compound, symmetry, case, experimental value, method, remark, result
Y2CoWO6, "R-3, rhombohedral", without spin polarization, -, r2SCAN meta-GGA, -, V/N 11 Å3/atom
C20H8F2Mn2O8S2, "P-1, triclinic", -, -, DFT-LDA, -, V/N 12 Å3/atom
MgCrF5, C2/c, spins parallel, -, DFT-LDA, -, V/N 11 Å3/atom
Cd6Ag2Ga, "P-3m1, trigonal", -, -, DFT (PBEsol), -, calculated band gap E_g 0.0 eV
PdNi5, "P-62m, hexagonal", -, -, HLE17, -, N(E) within ~0.2 eV of E_F 1.532 states/eV per atom; spin polarisation of the electronic states near the Fermi level -84.08 %; maximum site-projected spin moment 0.656 μB
Ta7Ni, "I4/mmm, tetragonal", -, -, DFT (PBEsol), -, N(E) within ~0.2 eV of E_F 0.724 states/eV per atom; Voigt–Reuss–Hill shear modulus 73.28 GPa; isotropic Young's modulus in the Voigt–Reuss–Hill (VRH) scheme 197.0 GPa; C11 314.7 GPa; C12 149.9 GPa; C13 173.3 GPa
α′-Ag3In, Pm-3m, +2.4% uniaxial strain along [110], unstrained Ag3In (Pm-3m): volume = 17.79 Å³/atom (diffraction), vdW-DF-cx, -, V/N 18 Å3/atom
Cr3Rh13, "Amm2, orthorhombic", -, -, PET-OMat-S (machine-learned potential), without LO-TO splitting, highest Γ-point phonon frequency 239 cm-1
PtInPb, "P4/nmm, tetragonal", -, -, DFT (PBEsol), -, lowest zone-center optical phonon frequency (negative if imaginary) 57.57 cm-1
SnPtSSe3, "Cm, monoclinic", -, -, LMBJ, -, calculated minimum direct band gap 1.675 eV
TiOsFeAl, F-43m, -, -, r2SCAN meta-GGA, -, N(E) within ~0.2 eV of E_F 0.649 states/eV per atom; mean Fermi velocity ⟨v_F⟩ 2.667 10⁵ m/s; spin polarisation of the electronic states near the Fermi level -87.04 %; maximum site-projected spin moment 1.431 μB; M_orb for the most magnetic atomic species 0.093 μB
In2Pd6B, "Fm-3m, cubic", -, -, PET-MAD-S 1.6 (machine-learned potential), without LO-TO splitting, highest Γ-point phonon frequency 572 cm-1